How well do first-principles methods describe CaCu5-type NdIr5?

### Volume
| source | value | notes |
|---|---|---|
| measured | 17.72 Å³/atom | diffraction |
| r²SCAN | 17.55 Å³/atom | calculated |